First-principles data

| formula | space group | case | theory | remark | net magnetization [μB/atom] | experiment |
|---|---|---|---|---|---|---|
| Co₅Mo | P6̄2m | (101̄0) face, 7.5 Å slab | r2SCAN meta-GGA | - | 1.3 | - |
| Co₃FeMnNi₂Pt | P2/m | - | EV93 | - | 1.6 | - |
| Fe2PtPdNi2 | P4/mmm | - | r2SCAN meta-GGA | - | 1.4 | - |
| Ni8P | I4/mmm | (110) surface, 10.3 Å film | r2SCAN meta-GGA | - | 0.4 | - |
| CrSe₈V₃ | R3̄m | nanosheet, 2-layer-thick film | rVV10 | - | 0.1 | - |
| Se₆Sn₂V | C2/m | nanosheet, 2-layer-thick film | HSE06+D3(BJ) | - | 0.1 | - |
| Al₄FeMn₈V₃ | Pm3̄m | - | DFT (PBEsol) | doubtful | 0.6 | - |
| potassium hexafluoroosmate(V) | R3̄ | (112̄0) face, 7.5 Å slab | HSE06 hybrid DFT | - | 0.4 | - |
| Ag₃CoCu₂ | P3m1 | (112̄0) face, 6.8 Å slab | DFT (PBEsol) | - | 0.3 | - |
| Mg3VRh4 | P4/mmm | - | HSE06 hybrid DFT | doubtful: the run may have ended in a false, metastable or unconverged electronic or spin state | 0.1 | - |
| CrRh₂ | - | thin (010)-oriented layer, ~14 Å thick ({10-10} of the parent hexagonal lattice), outermost Rh replaced by Ni | DFT (PBEsol) | doubtful | 0.0 | - |
| Cl₃CrFTl₂ | Immm | - | HSE06 hybrid DFT | - | 0.6 | - |
| Co₆GaInSc₄ | P3̄m1 | - | DFT-LDA | doubtful | 0.0 | - |
| Cl₆LiRb₂Ti | P3̄m1 | (101̄0) face, 12.1 Å slab | SOGGA | - | 0.1 | - |
| Al₃Co₂ | I4/mmm | - | v2-sregTM | - | 0.2 | - |
| Al₄CrRu₅ | P4/mmm | (110) face, 4.2 Å slab | DFT (PBEsol) | - | 0.1 | - |
| Ca2FeN2 | C2/m | (001) surface, 11.2 Å film | DFT (PBEsol) | not the ground state | 0.4 | - |
| CoIr | P3̄m1 | - | HSE06 hybrid DFT | - | 1.1 | - |
| Fe₂MnNi₂Pt | P4mm | (110) face, 3.7 Å slab | HISS | not the ground state; doubtful: the cells may be in different spin or electronic states, so their differences needn't come from the stated change | 2.2 | - |
| Co₅Pt₂ | C2/m | (100) face, 8.0 Å slab | DFT (PBEsol) | - | 1.4 | - |
| CrGaSe₃ | Cmc2₁ | - | optB88-vdW | - | 0.6 | - |
| face-centered cubic cobalt | - | - | DFT (PBEsol) | - | 1.6 | net moment 1.75 μB/atom (extrapolated to 0 K, by extrapolation from cubic alloys) |
| Fe5CoNi4 | P4/mmm | - | r2SCAN meta-GGA | - | 1.9 | - |
| Ba2TbSbO6 | Fm-3m | (110) surface, 6.0 Å film | DFT (PBEsol) | - | 0.6 | - |
| HfSi₂Ta₂Zr | - | thin (100)-oriented layer, about 8 Å thick, with molybdenum in place of the outermost tantalum | r2SCAN meta-GGA | - | 0.2 | - |
| AlNaO₆TaTi | R3 | - | HSE06 hybrid DFT | - | 0.1 | - |
| GeIrMnTi | F4̄3m | (110) face, 6.3 Å slab | DFT (PBEsol) | - | 0.4 | - |
| IrSi₃U | I4mm | (100) face, 4.1 Å slab | r2SCAN meta-GGA | - | 0.5 | - |
| FeTaTi₂ | I4/mmm | - | DFT (PBEsol) | doubtful: it relaxed to a cell whose proportions differ from the given one's by over 8% | 0.0 | - |
| MoInO4 | Cmmm | (010) surface, 13.6 Å film | GAM | - | 0.2 | - |
| AgBaMg | - | thin (001)-oriented layer, thickness ≈ 9 Å, indices referred to the ordered cell, Eu substituted for the outermost Ba | HSE06 hybrid DFT | - | 1.2 | - |
| neptunium arsenide | Fm3̄m | - | r2SCAN meta-GGA | - | 2.0 | - |